Relaxed structures from a DFT study of interstitial H in ZrO2 (P21/c)

They can include metastable forms, forms that only their symmetry keeps from distorting, and reference structures, such as a clean host or a free molecule. Many lattices were held, and may come from another functional.

A supercell with the defect (1 H, 48 O and 24 Zr atoms, charge +1), relaxed in HSE06:
73
Lattice="6.0068 -5.2037 -5.2576 6.0068 5.2037 -5.2576 9.4308 0 5.2269" pbc="T T T"
Zr 12.753 0.262 -8.992
O 11.3 1.363 -7.995
O 11.83 -1.323 -7.786
O 13.649 0.855 -7.112
O 8.514 0.866 -7.045
Zr 10.228 -0.234 -6.779
Zr 15.41 -0.185 -6.745
Zr 7.337 -2.827 -6.358
Zr 7.348 2.405 -6.352
O 9.056 -1.736 -6.058
O 14.226 -1.732 -6.147
O 9.092 3.461 -6.083
O 10.92 1.259 -5.374
O 16.06 1.265 -5.386
O 11.386 -1.273 -5.158
O 16.532 -1.254 -5.157
O 6.243 -1.258 -5.146
O 6.224 3.962 -5.143
O 8.1 -3.533 -4.457
O 13.246 1.716 -4.477
O 8.091 1.793 -4.405
Zr 9.817 -2.375 -4.165
Zr 14.975 -2.395 -4.188
Zr 9.891 2.725 -4.209
Zr 14.966 2.818 -4.171
Zr 6.913 0.223 -3.731
Zr 12.086 0.193 -3.738
Zr 17.209 0.218 -3.738
O 8.708 4.487 -3.606
O 8.635 -0.87 -3.457
O 13.8 -0.884 -3.469
O 18.934 -0.874 -3.454
O 10.46 -3.885 -2.764
O 10.504 1.307 -2.764
O 15.641 1.341 -2.766
O 5.341 1.348 -2.745
O 10.959 -1.353 -2.534
O 5.818 -1.33 -2.531
O 16.113 -1.345 -2.539
O 10.898 3.848 -2.539
O 12.796 -4.325 -1.852
O 12.827 0.881 -1.85
O 2.516 0.876 -1.824
O 7.658 0.86 -1.824
Zr 4.252 -0.219 -1.554
Zr 14.554 -0.211 -1.556
Zr 9.389 -0.22 -1.544
Zr 6.503 -2.813 -1.114
Zr 11.63 -2.811 -1.118
Zr 6.48 2.379 -1.114
Zr 11.625 2.378 -1.128
O 8.215 -1.738 -0.83
O 13.342 -1.71 -0.838
O 13.335 3.484 -0.833
O 15.171 -3.923 -0.135
O 4.894 1.245 -0.115
O 10.054 1.267 -0.142
O 15.219 1.273 -0.14
O 5.398 -1.274 0.102
O 10.522 -1.263 0.098
O 12.371 -3.471 0.785
O 7.232 1.73 0.779
O 12.373 1.727 0.775
Zr 14.079 -2.349 1.059
Zr 14.091 2.807 1.061
H 3.065 0.063 1.187
Zr 6.057 0.218 1.51
Zr 11.184 0.222 1.504
O 7.763 -0.886 1.804
O 12.912 -0.858 1.784
O 9.614 1.34 2.49
O 10.091 -1.334 2.725
Zr 8.511 -0.22 3.696
